- intermetallic Ca₂InSn (P4/mmm): rVV10 (remark: doubtful) mean Fermi velocity 6.439 10⁵ m/s
- intermetallic Mg₂ZnIn (Cmmm), at the lattice parameters of Mg₂AuIn: WC (remark: doubtful) mean Fermi velocity 9.854 10⁵ m/s
- SrCaZnGa (F-43m), on the lattice of SrCaMgGa: HSE06 (remark: doubtful) mean Fermi velocity 7.289 10⁵ m/s
- GaAg3 (P-6m2): r²SCAN (remark: doubtful) mean Fermi velocity 11.39 10⁵ m/s
- intermetallic WMoAl₂ (Pmmm): HSE06 (remark: doubtful) mean Fermi velocity 9.424 10⁵ m/s
- dhcp Pd: PBEsol mean Fermi velocity 2.398 10⁵ m/s, Drude plasma energy (mean over directions) 5.774 eV, Drude plasma energy (in the basal plane) 6.348 eV, resistivity times mean free path, ρλ (mean over directions) 4.566 10⁻¹⁶ Ω m², resistivity times mean free path, ρλ (in the basal plane) 3.959 10⁻¹⁶ Ω m², resistivity times mean free path, ρλ (along c) 6.584 10⁻¹⁶ Ω m² [observed: Pd (Fm-3m): plasma energy = 5.5 eV, plasma energy = 5.46 eV (Drude fit by eye to infrared optical constants)]
- InZn2 (C2/m): rMS-RPBEl (remark: doubtful) mean Fermi velocity 15.04 10⁵ m/s
- intermetallic TaZn₃ (P4/mmm): r²SCAN (remark: doubtful) mean Fermi velocity 6.743 10⁵ m/s
- L12 Pd₃Pt, -3% biaxial (001) strain at constant perpendicular cell length: LDA (remark: doubtful) mean Fermi velocity 2.733 10⁵ m/s
- intermetallic InAl₂ (R-3m): HSE12s (remark: doubtful) mean Fermi velocity 11.46 10⁵ m/s
- intermetallic Pd₃In (Pm-3m): r2SCAN+D3(BJ)-ATM (remark: doubtful) mean Fermi velocity 3.776 10⁵ m/s
- intermetallic AuCa (Cmcm): WC (remark: doubtful) mean Fermi velocity 5.185 10⁵ m/s
- LiCu3 (Pm-3m): LAK (remark: doubtful) mean Fermi velocity 7.975 10⁵ m/s
- intermetallic TiAl₃ (Pmmm): MS2 (remark: doubtful) mean Fermi velocity 4.092 10⁵ m/s
- intermetallic AuCu₂Ag (Pmmm): MN15-L mean Fermi velocity 11.28 10⁵ m/s
- RuCuAl2 (R3m): PBEsol (remark: doubtful) mean Fermi velocity 4.741 10⁵ m/s